Pb3Sn2S2Se3 (space group R3m), -1% biaxial strain in the (11-20) plane by HISS+SOC => calculated min. direct gap 0.469 eV, elastic strain energy 1.130 meV atom⁻¹, average in-plane stress (σ_xx + σ_yy)/2 (tensile > 0) -0.673 GPa
Ga₂Al₃N₅ (space group Imm2, #44), P = 5 GPa by M06-SX => calculated min. direct gap 4.934 eV; vs measured: Ga2Al3N5 (alloy, P63mc): band gap = 5.0 eV (film, 10 K, band-edge photoluminescence peak)